Simulation summary

r2SCAN+SOC predicts that Sc4PtNi2Al (space group R-3m, rhombohedral) has a density of electronic states g(E) within roughly 0.2 eV on either side of the Fermi level of 0.624 states/eV per atom. GGA-PBEsol predicts that low-temperature orthorhombic La2NiO4 (at 10 GPa) has a cell parameter a of 5.222 Å, a unit-cell parameter b of 12.57 Å, a unit-cell parameter c of 5.222 Å, a ρ_calc of 7.760 g/cm^3, a ⟨dNN⟩ of 2.095 Å and a minimum first-shell coordination distance d_min of O of 1.846 Å. Experiment gives La2NiO4 (Cmce) a = 5.462, b = 12.561, c = 5.497 Å (diffraction, on the paper's own axes). Experiment gives La2NiO4 (Fmmm) at ambient pressure a density of 7.02 g/cm³ (powder, 298 K, from literature cell parameters, X-ray density). GGA-PBEsol gives URu3B2 (space group P6/mmm, hexagonal) a wavenumber of the lowest-lying optical phonon at the Brillouin zone centre (negative if imaginary) of 25.61 cm-1. r2SCAN+rVV10 predicts that NbWS5 (space group P21/m) (on the lattice of NbWSe5) has a density of electronic states g(E) within roughly 0.4 eV on either side of the Fermi level of 0.160 states/eV per atom. r²SCAN gives AlBSb2 (space group R3m, rhombohedral) a theoretical band gap of 0.00 eV. LDA predicts that Ca2CdO3 (space group P-3m1) has a G_VRH of 76.69 GPa, a polycrystalline Young's modulus (Hill) of 195.9 GPa, a C11 of 255.6 GPa, a C12 of 96.29 GPa and a C13 of 96.45 GPa. r2SCAN+D3(BJ) predicts that C4HClN2S2 (space group P21/c, monoclinic) (at 0.5 GPa) has a cell parameter a of 7.482 Å, a unit-cell parameter b of 10.96 Å, a unit-cell parameter c of 7.826 Å, a ρ_calc of 1.899 g/cm^3, a ⟨dNN⟩ of 1.351 Å and a minimum first-shell coordination distance d_min of C of 1.082 Å. r2SCAN+rVV10 gives MnHg3Se4 (space group P-43m) a net magnetic moment μ of 0.62 Bohr magnetons per atom.